First-principles data

At the PBE+D3(BJ) level, ordered Ge<sub>0.5</sub>Si<sub>0.5</sub>C [P-6m2, #187] (remark: without LO-TO splitting) shows an ω<sub>max</sub>(Γ) of 921 cm-1.
According to HSE06@PBE, A-type lanthanum(III) oxide (under biaxial strain of -1% in the (0001) plane) has a calculated energy gap of 5.79 eV. In experiments on unstrained La2O3 (P-3m1), the band gap is 6.0 eV (approximate).
At the DFT-PBE level, Bi<sub>2</sub>Sr<sub>2</sub>O<sub>5</sub> [P2<sub>1</sub>/c, #14] shows a ΔE<sub>f</sub> of -1.96 eV per atom.
At the DFT (LDA) level, ordered PbS<sub>0.5</sub>Se<sub>0.5</sub> [Amm2, #38] shows a harmonic mean of the directional hole effective masses of 0.218 m0.
At the rev-vdW-DF2 level, SnZnS2 [P-6m2] (on the lattice of SnZnSe2) shows a calculated E<sub>g</sub>^dir of 0.907 eV.
At the LDA (VWN) level, MoWS<sub>2</sub>Se<sub>2</sub> [P-6m2, #187] shows a m<sub>e</sub>* of 0.49 m0.
According to DFT-PBEsol, Zn<sub>5</sub>MgO<sub>6</sub> [R3, #146] (under biaxial strain of -1.5% in the (10-10) plane) has a m<sub>e</sub>* of 0.19 m0.
At the DFT-PBE level, ordered Cd<sub>0.75</sub>Zn<sub>0.25</sub>O [P-43m, #215] shows a volume per atom of 15.8 Å3/atom.
At the DFT-r2SCAN level, hcp scandium (under biaxial strain of +2.25% in the (10-10) plane) shows a volume per atom of 25.6 Å3/atom. Experimentally, unstrained Sc (P63/mmc) has a volume of 24.81 Å³/atom (diffraction).
At the DFT-PBEsol level, GaInPAs [R3m, #160] ((0001)-plane biaxial strain: +1%, cell clamped out of plane) (remark: without LO-TO splitting) shows an ω<sub>max</sub>(Γ) of 310 cm-1.
According to DFT-PBE, Zn<sub>5</sub>S<sub>2</sub>Se<sub>2</sub>Te [R3m, #160] ((10-10)-plane biaxial strain: +2.4%, cell clamped out of plane) has an average nearest-neighbor distance of 2.460 Å, a minimum first-shell coordination distance d<sub>min</sub> of S of 2.383 Å and a longest center-to-vertex distance in the S coordination polyhedron of 2.482 Å.
At the DFT-PBE level, rock-salt HfC [Fm-3m] (-3% biaxial strain in the (110) plane) shows a frequency of the lowest Γ-point optical mode (negative values denote imaginary frequencies) of 428.6 cm-1.
According to DFT-PBE, dimanganese phosphide (Mn<sub>2</sub>P) [P-62m, #189] has a lattice constant a of 6.073 Å, a lattice parameter c of 3.257 Å, a ρ of 6.744 g cm⁻³ and an average nearest-neighbor distance of 2.320 Å. Experiment gives it a = 6.09 Å (Fe2P type (C22), X-ray diffraction) and a density of 6.333 g/cm³ (X-ray).
According to DFT-PBE, body-centered tetragonal elemental tin [I4/mmm, #139] (remark: doubtful) has a volume per atom of 27.9 Å3/atom. In the lab, Sn (I4/mmm) shows a volume of 29.51 Å³/atom (diffraction).
At the DFT-r2SCAN level, BaCaTi$_2$O$_6$ [Amm2] shows a m<sub>e</sub>* of 0.76 m0.
At the DFT (LDA) level, MoTaSSe<sub>3</sub> [P3m1, #156] shows a density of states N(E) averaged over approximately E<sub>F</sub> ± 0.2 eV of 0.450 states/eV per atom.
According to PET-MAD-S 1.6 (machine-learned potential), ordered Ta<sub>0.6</sub>Nb<sub>0.4</sub>Ru [P4/mmm, #123] (under biaxial strain of -2% in the (110) plane) (remark: doubtful: it relaxed to a cell whose proportions differ from the given one's by over 8%) has an energy relative to the unstrained structure of 9.866 meV atom⁻¹ and a mean biaxial stress (tension positive) of -5.439 GPa.
According to DFT-PBE, MoWV<sub>2</sub>Te<sub>8</sub> [P3m1, #156] (under biaxial strain of +1% in the (0001) plane) has a calculated energy gap of 0.00 eV.
At the DFT-PBE level, Fe<sub>7</sub>Hf<sub>4</sub>Ge<sub>6</sub> [Im-3m, #229] shows a ΔE<sub>f</sub> of -0.45 eV per atom.
At the DFT-PBE level, MgCdGa4O8 [F-43m] (+2% biaxial strain in the (001) plane) shows a volume per atom of 11.6 Å3/atom.
At the DFT-PBE level, In<sub>3</sub>Sc<sub>2</sub>Y<sub>3</sub>N<sub>8</sub> [Pm, #6] (-1.5% strain applied along the [010] axis) shows a lattice constant a of 6.403 Å, a lattice parameter b of 3.631 Å, a lattice parameter c of 11.29 Å, a ρ of 5.147 g cm⁻³, an average nearest-neighbor distance of 2.171 Å and a minimum first-shell coordination distance d<sub>min</sub> of Sc of 2.090 Å.
At the DFT-r2SCAN level, CsGeI<sub>2</sub>Br [Pmmm, #47] ((001)-plane biaxial strain: +2%, cell clamped out of plane) shows a frequency of the lowest Γ-point optical mode (negative values denote imaginary frequencies) of -136.3 cm-1.
At the MACE-MPA-0 (machine-learned potential) level, In<sub>2</sub>ZnP<sub>2</sub>I<sub>2</sub> [R3m, #160] (remark: doubtful: it includes the strain energy of another functional's geometry) shows a ΔE<sub>f</sub> of -0.18 eV per atom.
According to PET-MAD-S 1.6 (machine-learned potential), zinc germanium dinitride (ZnGeN<sub>2</sub>) [P2<sub>1</sub>/c, #14] has a volume per atom of 11.9 Å3/atom. In experiments on ZnGeN2 (Pna21), the volume is 11.40 Å³/atom (diffraction).
At the PET-OMat-S (machine-learned potential) level, NiCo<sub>2</sub>FeB<sub>4</sub> [Pm, #6] shows a G<sub>VRH</sub> of 128.0 GPa, a modulus of elasticity (Hill average) of 333.6 GPa, a VRH Poisson's ratio of 0.303, a v<sub>L</sub> (polycrystal) of 7.872 km/s, a polycrystalline shear wave velocity of 4.186 km/s and an elastic Debye temperature θ<sub>D</sub> of 701.2 K.
At the DFT-PBEsol level, ordered Sc<sub>0.75</sub>Ga<sub>0.25</sub>N [C2/m, #12] shows a ⟨d<sub>NN</sub>⟩ (Ga site, 6-fold coordination) of 2.191 Å.
According to DFT-PBEsol, orthorhombic molybdenum hemicarbide has a density of states N(E) averaged over approximately E<sub>F</sub> ± 0.4 eV of 0.562 states/eV per atom.
At the optB88-vdW level, Sn<sub>2</sub>AuPd<sub>2</sub>Cu [P-3m1, #164] (pressurized to 5 GPa) shows a density of states N(E) averaged over approximately E<sub>F</sub> ± 0.2 eV of 0.253 states/eV per atom.
According to DFT-PBEsol, AlPbGeH [P3m1, #156] has a density of states N(E) averaged over approximately E<sub>F</sub> ± 0.2 eV of 0.120 states/eV per atom.
At the DFT-PBEsol level, ordered Ge<sub>0.25</sub>Si<sub>0.75</sub>O<sub>2</sub> [C2/m, #12] (under biaxial strain of +0.5% in the (001) plane) shows a harmonic mean of the directional hole effective masses of 1.252 m0, an energy relative to the unstrained structure of 0.647 meV atom⁻¹ and a mean biaxial stress (tension positive) of 2.622 GPa.
According to PET-MAD-S 1.6 (machine-learned potential), Pt<sub>5</sub>SbPb [P4/mmm, #123] has a compression modulus of 151 GPa.
At the DFT-PBEsol level, ordered Cd<sub>0.5</sub>Hg<sub>0.5</sub>S [P-4m2, #115] ((001)-plane biaxial strain: -2.25%, cell clamped out of plane) shows a frequency of the lowest Γ-point optical mode (negative values denote imaginary frequencies) of 22.38 cm-1.